| compound | space group | functional | formation energy from the elements [eV per atom] | experimental value |
|---|---|---|---|---|
| wüstite (FeO) | - | PBE+D3 | -0.89 | formation enthalpy -272 kJ/mol (wüstite, 298.15 K, actual composition about Fe0.95O) |
| tetragonal TlGaTe$_{2}$ | No. 140 | r2SCAN+rVV10, corrected for spin-orbit coupling | -0.40 | - |
| rock-salt ThN | No. 225 | DFT (PBEsol) | -1.69 | formation enthalpy -378.7 kJ/mol (cubic, 298 K) |
| CsCl-type HfCo | - | DFT (PBEsol) | -0.38 | formation enthalpy -95 kJ/mol (experimental value quoted from Guo and Kleppa) |
| B1 RbBr | - | vdW-DF-cx | -1.80 | formation enthalpy -389 kJ/mol, or -2.02 eV/atom (298 K) |
| monoclinic InCl$_{3}$ | No. 12 | DFT (LDA) | -1.31 | formation enthalpy -537 kJ/mol (298 K) |
| tetragonal FeTe | - | BEEF-vdW | -0.06 | - |
| tetragonal Fe$_{3}$P | No. 82 | DFT (PBEsol) | -0.41 | formation enthalpy -164 kJ/mol, or -0.4249 eV/atom (tetragonal, 298 K) |
| ordoñezite (ZnSb$_{2}$O$_{6}$) | - | HSE06+D3 | -1.53 | - |
| millerite (NiS) | - | DFT (r2SCAN) | -0.45 | formation enthalpy -84.868 kJ/mol (millerite, 298.15 K) |
| pyrite FeS$_{2}$ | No. 205 | vdW-DF-cx | -0.70 | formation enthalpy -178.2 kJ/mol (pyrite, 298 K) |
| monoclinic K$_{2}$Si$_{2}$O$_{5}$ | No. 9 | PBE0 | -2.62 | formation enthalpy -2508.7 kJ/mol, or -2.889 eV/atom (monoclinic, 298 K) |
| trigonal Cr$_{2}$N | No. 162 | AM05 | -0.49 | formation enthalpy -125.52 kJ/mol, or -0.43364 eV/atom (single crystal, 298.15 K, adopted from combustion calorimetry and nitrogen equilibrium pressures) |
| cubic UN | No. 225 | r2SCAN, corrected for spin-orbit coupling | -1.56 | formation enthalpy -1.527 eV/atom (298 K) |
| MnP-type PtGe | Pnma | PET-MAD (a learned potential that was trained on r2SCAN), at its own relaxed structure and not DFT's | -0.46 | formation enthalpy -91 kJ/mol (by direct synthesis calorimetry) |
| rock-salt MnO | No. 225 | r2SCANh | -2.01 | formation enthalpy -385.1 kJ/mol (cubic, 298 K) |
| Ag2PdO2 | Immm | r2SCAN0 | -0.34 | - |
| monoclinic Li$_{2}$MoO$_{3}$(TeO$_{3}$) | No. 14 | BLYP | -1.90 | - |
| rhombohedral Na$_{2}$Mg(CO$_{3}$)$_{2}$ | No. 148 | revPBE+D3 | -1.88 | - |
| Sr2PbO4-type Cd$_{2}$SnO$_{4}$ | - | DFT (r2SCAN) | -1.55 | - |
| C15 LaPt$_{2}$ | - | hybrid DFT (HSE06) | -1.19 | - |
| defect chalcopyrite CdIn$_{2}$Te$_{4}$ | - | DFT (PBE) | -0.38 | - |
| monoclinic LaSbS$_{2}$Br$_{2}$ | No. 14 | DFT (PBEsol) | -1.34 | - |
| hexagonal Cr$_{2}$GaC | No. 194 | revTPSS | -0.19 | - |